Computed values

1. Li4 O6 Pb1 Zr1 (C2, no. 5): MACE-MPA-0 (machine-learned potential) atomic volume 10.9 Å^3/atom
2. HfTiGe2Si2 (C2): SevenNet-l3i5 (machine-learned potential) atomic volume 16.2 Å^3/atom
3. Mg3Hg3Se5S (Cm): PET-OMat-S (machine-learned potential) atomic volume 28.1 Å^3/atom
4. L12 Pt<sub>3</sub>Ga (Pm-3m, no. 221): GGA-PBE atomic volume 15.3 Å^3/atom [lab value: Pt3Ga (P4/mbm): volume 14.76 Å³/atom (diffraction)]
5. Hg2 Rb1 (Imma, no. 74): GGA-PBEsol atomic volume 33.0 Å^3/atom
6. Ga3InN4 (Cm): r²SCAN atomic volume 12.4 Å^3/atom
7. RuIr2NiAl4 (Pmmm): r²SCAN atomic volume 13.0 Å^3/atom
8. O4 Pb3 Sn1 (I4mm, no. 107): r²SCAN+rVV10 atomic volume 19.2 Å^3/atom
9. rhombohedral BiAlO3 (R3c): GGA-PBEsol atomic volume 11.0 Å^3/atom
10. Mo1 S1 Te1 (P-3m1, no. 164): LDA atomic volume 20.2 Å^3/atom
11. ScTiAl2O6 (R3): GGA-PBEsol atomic volume 9.6 Å^3/atom
12. Al2 Fe1 Ni1 (Fm-3m, no. 225): GGA-PBE atomic volume 11.9 Å^3/atom
13. tungsten carbide (WC) (P6<sub>3</sub>mc, no. 186): r²SCAN atomic volume 12.5 Å^3/atom [lab value: WC (P-6m2): volume 10.32 Å³/atom (diffraction)]
14. ordered GaAl<sub>0.5</sub>In<sub>0.5</sub>O<sub>3</sub> (R3, no. 146): SevenNet-0 (machine-learned potential) atomic volume 10.4 Å^3/atom
15. ordered Ta<sub>0.5</sub>Nb<sub>0.5</sub>N (P-6m2, no. 187): GGA-PBE atomic volume 10.9 Å^3/atom
16. CaF2-type cobalt disilicide: GGA-PBE atomic volume 12.8 Å^3/atom [lab value: volume 12.87 Å³/atom (diffraction)]
17. ordered In<sub>0.5</sub>Ga<sub>0.5</sub>P<sub>0.5</sub>Sb<sub>0.5</sub> (Pm, no. 6): GGA-PBEsol atomic volume 26.8 Å^3/atom
18. Cu3Au-type PdAu<sub>3</sub>: r²SCAN+rVV10 atomic volume 16.6 Å^3/atom
19. scandium aluminate (ScAlO<sub>3</sub>) (C2/m, no. 12): SevenNet-0 (machine-learned potential) atomic volume 10.7 Å^3/atom [lab value: ScAlO3 (Pnma): volume 9.30 Å³/atom (diffraction)]
20. ordered Sn<sub>0.25</sub>Ge<sub>0.25</sub>Si<sub>0.5</sub>O<sub>2</sub> (C2, no. 5): GGA-PBEsol atomic volume 15.4 Å^3/atom
21. ordered In<sub>0.5</sub>Ga<sub>0.5</sub>P<sub>0.5</sub>As<sub>0.5</sub> (I2<sub>1</sub>2<sub>1</sub>2<sub>1</sub>, no. 24): GGA-PBE atomic volume 24.9 Å^3/atom
22. Ce1 Pt2 Si2 (P4/nmm, no. 129): GGA-PBEsol atomic volume 17.2 Å^3/atom
23. Pd2SiGe (Pmc21): r²SCAN atomic volume 15.5 Å^3/atom
24. TiAl4 (Immm): EAM (force field) (remark: doubtful: it relaxed to a cell whose proportions differ from the given one's by over 8%) atomic volume 16.5 Å^3/atom
25. chalcopyrite MgSiP2 (I-42d): PET-OMat-S (machine-learned potential) atomic volume 21.2 Å^3/atom [lab value: volume 20.65 Å³/atom (diffraction)]
26. cubic perovskite CsHgF<sub>3</sub>: PW91 atomic volume 20.1 Å^3/atom [lab value: volume 19.09 Å³/atom (diffraction)]
27. HfZr4TaNbN7 (Cm): GGA-PBE atomic volume 11.7 Å^3/atom
28. monoclinic tungsten diphosphide: PET-MAD-S 1.6 (machine-learned potential) atomic volume 14.7 Å^3/atom [lab value: volume 14.60 Å³/atom (diffraction)]
29. ordered Cd<sub>0.5</sub>Mg<sub>0.5</sub>MoO<sub>4</sub> (P2, no. 3): PET-MAD-S 1.6 (machine-learned potential) atomic volume 11.7 Å^3/atom
30. ordered LiTa<sub>0.5</sub>Nb<sub>0.5</sub>O<sub>3</sub> (Amm2, no. 38): MACE-MPA-0 (machine-learned potential) atomic volume 14.7 Å^3/atom
31. Ga1 In5 Sb6 (Cm, no. 8): GGA-PBEsol atomic volume 33.6 Å^3/atom
32. B1 ytterbium telluride: MACE-MPA-0 (machine-learned potential) atomic volume 31.8 Å^3/atom [lab value: volume 32.25 Å³/atom (diffraction)]